Computed values

* Eu₂PO₃N (space group #12): DFT-PBEsol Hubbard-I promotion energy of an f electron into empty conduction states 2.1 eV
* Cs₃Cr₂F₁₂ (space group #160): r²SCAN+U crystallographic density Dx 3.53 g/cm³, energy relative to competing phases 16 meV per atom, electronic density of states at the Fermi level N(EF) 0.52 per eV per atom
* Na₂Mn(CO₃)₂ (space group #148): r²SCAN+U crystallographic density Dx 3.05 g/cm³, energy relative to competing phases -3 meV per atom
* Pb₂ReTcO₆ (space group #74): DFT (r2SCAN) largest local moment 1.53 Bohr magnetons, magnetisation μ0M 0.00 T, absolute spin polarisation at the Fermi level 0.0 %
* HgZnS2 (space group R3m): r²SCANh heat of formation -0.60 eV atom⁻¹
* Cs2AlF5 (space group P-6m2): DFT (r2SCAN) mean atomic volume 20.9 Å3/atom [measured: Cs2AlF5 (Pmn21): volume 19.29 Å³/atom (295 K, diffraction)]
* YPdSn (space group #62): DFT (r2SCAN) mean atomic volume 22.1 Å3/atom
* Cs₂KYBr₆ (space group #14): r²SCAN+rVV10 heat of formation -2.13 eV atom⁻¹